crystal; space group; system; method; remark; result; experiment
Cd₂HgSe₂Te; Cm; Cl-for-Se substitution (next to 2 Cd and 2 Hg), 1 out of 12; r2SCAN; -; ΔE_sub 0.0 eV; -
BiCu₂Sn; P-3m1; -; SOGGA; -; D(E) averaged from about 0.2 eV below to about 0.2 eV above E_F 0.404 states/eV per atom; -
Cu₃O₅Sr₂; Cmmm; As-for-Cu substitution (site 1 of 2), 1 out of 12; r2SCAN; -; "length of lattice vector a 3.929 Å; unit cell dimension b 19.45 Å; c 3.520 Å; average of the 4 shortest interatomic distances from the doping site 1.894 Å; ΔV/V (per-atom volumes) 2.286 %"; -
Cr₂RuV₃; P4/mmm; -; PBEsol; -; D(E) averaged from about 0.2 eV below to about 0.2 eV above E_F 0.701 states/eV per atom; -
Ca2ScMoO6; C2/m; V substituting for Mo, 1 in 4; PBEsol; -; "D(E) averaged from about 0.4 eV below to about 0.4 eV above E_F 0.354 states/eV per atom; spin polarization around the Fermi energy 36.94 %; total spin magnetic moment of the cell 2.134 Bohr magnetons; maximum atom-resolved spin moment 0.724 Bohr magnetons"; -
YZn₉Zr₂; C2/m; Nb-for-Zr substitution, 1 out of 6; optPBE-vdW; -; D(E) averaged from about 0.4 eV below to about 0.4 eV above E_F 0.664 states/eV per atom; -
F₄NbTl₂; Fmmm; -; BEEF-vdW; -; calculated band gap 0.0 eV; -
MoV; Fd-3m; neutral Mo monovacancy, supercell of 32 atoms; HISS; -; D(E) averaged from about 0.4 eV below to about 0.4 eV above E_F 0.731 states/eV per atom; -
BPd₃; Pnma; Co-for-Pd substitution (14-fold site), 1 out of 24; HSE06; -; "D(E) averaged from about 0.4 eV below to about 0.4 eV above E_F 0.283 states/eV per atom; spin polarization around the Fermi energy -2.49 %; total spin magnetic moment of the cell 2.062 Bohr magnetons; maximum atom-resolved spin moment 2.080 Bohr magnetons"; -
Hf₄MoPd₃; P4/mmm; neutral Hf monovacancy (8-fold site), 32-atom supercell, referenced to the pure elements; r²SCAN+SOC; doubtful: it includes the strain energy of another functional's geometry; formation energy E_f 1.7 eV; -
SrPtCu4; P-6m2; Au substituting for Cu (6-fold site), 1 in 24; MS1; doubtful: it includes the strain energy of another functional's geometry; ΔE_sub -0.6 eV; -
wurtz-stannite CdCu₂S₄Si; -; Ca-for-Cu substitution, 1 out of 8; HSE06; -; "calculated maximum gap around the Fermi energy 1.901 eV; calculated gap between the highest occupied and lowest unoccupied levels 0.000 eV"; undoped CdCu2S4Si (Pmn21): band gap 2.52 eV (powder, UV/Vis/NIR diffuse reflectance)